Computed values

Within PBEsol, BaMg₈As₆ in R3̄, rhombohedral (remark: doubtful) is found to have a mean electronic relative permittivity of 10.79 and a long-wavelength refractive index (mean over directions) of 3.284.
Within PBEsol, RaZrO₃ in Pm3̄m, cubic is found to have a mean electronic relative permittivity of 5.019, a long-wavelength refractive index (mean over directions) of 2.240 and a birefringence (extraordinary less ordinary index) of 0.000.
Within r²SCAN+D3(BJ), RbAlPH in P6₃mc, hexagonal is found to have a mean electronic relative permittivity of 4.904, a long-wavelength refractive index (mean over directions) of 2.215 and a birefringence (extraordinary less ordinary index) of -0.326.
Within r2SCAN, Na₃In₃SeS₅ in P31m, trigonal is found to have a mean electronic relative permittivity of 5.542, a long-wavelength refractive index (mean over directions) of 2.354 and a birefringence (extraordinary less ordinary index) of -0.330.
LiN3 in C2/m was studied in LDA, where its mean electronic relative permittivity equals 2.889 and its long-wavelength refractive index (mean over directions) equals 1.700.
Within PBEsol, BaTiN2 in P4/nmm (remark: doubtful) is found to have a mean electronic relative permittivity of 10.88 and a long-wavelength refractive index (mean over directions) of 3.299.
In₂H₂O₂SeS in Pm, monoclinic was studied in PBEsol (remark: doubtful), where its mean electronic relative permittivity equals 5.353 and its long-wavelength refractive index (mean over directions) equals 2.314.
As measured, CaNb2O6 (Pbcn) has a refractive index of 2.1 (along b, immersion in S-Se melts). Within r²SCAN+D3(BJ)-ATM, CaNb2O6 in C2/m is found to have a mean electronic relative permittivity of 3.961 and a long-wavelength refractive index (mean over directions) of 1.990.
Within N12, ordered BeHg₀.₅Zn₀.₅Te₂ in Pmm2, orthorhombic (remark: doubtful) is found to have a mean electronic relative permittivity of 9.475 and a long-wavelength refractive index (mean over directions) of 3.078.
Within PBEsol, wurtz-stannite Cu₂CdSiS₄ (+1.5% uniaxial strain along [010], other dimensions held) (remark: doubtful) is found to have a mean electronic relative permittivity of 7.825 and a long-wavelength refractive index (mean over directions) of 2.797.
GaAlSSe₂ in Cc, monoclinic was studied in PBEsol, where its mean electronic relative permittivity equals 6.643 and its long-wavelength refractive index (mean over directions) equals 2.577.
Sr2MgB2S6 in C2/m was studied in PBEsol, where its mean electronic relative permittivity equals 5.350 and its long-wavelength refractive index (mean over directions) equals 2.313.
Within EV93, BeCu2SiS4 in I-42m (+2% biaxial strain in the (100) plane) is found to have a mean electronic relative permittivity of 6.685 and a long-wavelength refractive index (mean over directions) of 2.586.
LaCoPoO₆ in P312, trigonal (+4.5% biaxial strain in the (0001) plane) was studied in PBEsol (remark: doubtful), where its mean electronic relative permittivity equals 11.78 and its long-wavelength refractive index (mean over directions) equals 3.432.
Within r2SCAN, Cs2SiP2 in Ibam is found to have a mean electronic relative permittivity of 5.096 and a long-wavelength refractive index (mean over directions) of 2.257.
double perovskite strontium aluminum niobate (+4.5% uniaxial strain along [111]) was studied in r2SCAN, where its mean electronic relative permittivity equals 4.250, its long-wavelength refractive index (mean over directions) equals 2.062 and its birefringence (extraordinary less ordinary index) equals 0.030.
Within r²SCAN+D3(BJ), Sr₂YAgSe₄ in P2/m, monoclinic (at 8 GPa) is found to have a mean electronic relative permittivity of 6.477 and a long-wavelength refractive index (mean over directions) of 2.545.
Cd₂SnZn₂Te₅ in Imm2, orthorhombic was studied in PBEsol (remark: doubtful), where its mean electronic relative permittivity equals 10.13 and its long-wavelength refractive index (mean over directions) equals 3.183.
Within r2SCAN, Ca₂PF in Pmmn, orthorhombic is found to have a mean electronic relative permittivity of 5.448 and a long-wavelength refractive index (mean over directions) of 2.334.
Within r²SCAN+D3(BJ)-ATM, Rb₂SrCd₂S₄ in C2/m, monoclinic is found to have a mean electronic relative permittivity of 4.063 and a long-wavelength refractive index (mean over directions) of 2.016.
Fr₃LaF₆ in I4/m, tetragonal was studied in r²SCAN+D3(BJ), where its mean electronic relative permittivity equals 2.264, its long-wavelength refractive index (mean over directions) equals 1.505 and its birefringence (extraordinary less ordinary index) equals 0.015.
Within r2SCAN, ordered Cs₀.₇₅Rb₀.₂₅CaAs₀.₅Sb₀.₅ in I4mm, tetragonal is found to have a mean electronic relative permittivity of 5.485 and a long-wavelength refractive index (mean over directions) of 2.342.
Within r2SCAN, Ga₂Te₅ (digallium pentatelluride) in I4/m, tetragonal is found to have a mean electronic relative permittivity of 12.07 and a long-wavelength refractive index (mean over directions) of 3.474.
CuCNS in P6₃mc, hexagonal was studied in AM05, where its mean electronic relative permittivity equals 4.778, its long-wavelength refractive index (mean over directions) equals 2.186 and its birefringence (extraordinary less ordinary index) equals 0.558.
When Ga2O3 (C2/m) is measured, the electronic permittivity is 3.72 (square of refractive index) and the refractive index is 1.92 (at 589 nm). Within r²SCAN+D3(BJ)-ATM, monoclinic gallium(III) oxide is found to have a mean electronic relative permittivity of 3.773 and a long-wavelength refractive index (mean over directions) of 1.942.
Sr₂Li₂AsPO₈ in Amm2, orthorhombic was studied in r²SCAN+D3(BJ), where its mean electronic relative permittivity equals 2.705 and its long-wavelength refractive index (mean over directions) equals 1.645.
When unstrained SiO2 (amorphous) is measured, the electronic permittivity is 2.13 (293 K, square of refractive index). SiO₂ (silica) in P6₃22, hexagonal (+2.25% shear strain between [11-20] and [1-100]) was studied in r2SCAN (remark: doubtful: the cells may differ in a second way, such as a distortion that only some of them made, so their differences needn't come from the stated change), where its mean electronic relative permittivity equals 2.090.
Within PBEsol, BaAs₂B₂O₇ in R32, rhombohedral is found to have a mean electronic relative permittivity of 3.688, a long-wavelength refractive index (mean over directions) of 1.920 and a birefringence (extraordinary less ordinary index) of -0.136.
Al5As2Sb3 in I-4m2 was studied in PBEsol (remark: doubtful), where its mean electronic relative permittivity equals 11.53, its mean lattice thermal conductivity at 300 K equals 26.15 W/(m K), its lattice thermal conductivity across the c axis at 300 K equals 29.75 W/(m K), its mean lattice thermal conductivity at 300 K with a single isotope of each element equals 26.52 W/(m K) and its long-wavelength refractive index (mean over directions) equals 3.396.
Within PBEsol, ordered In₀.₅Ga₀.₅VO₄ in C2/m, monoclinic is found to have a mean electronic relative permittivity of 4.296 and a long-wavelength refractive index (mean over directions) of 2.073.
Within r2SCAN, Cs₂SbOCl₅ in I4mm, tetragonal is found to have a mean electronic relative permittivity of 2.796 and a long-wavelength refractive index (mean over directions) of 1.672.
Li₂HgGeS₂Te₂ in C2, monoclinic was studied in PBEsol (remark: doubtful), where its mean electronic relative permittivity equals 8.564 and its long-wavelength refractive index (mean over directions) equals 2.926.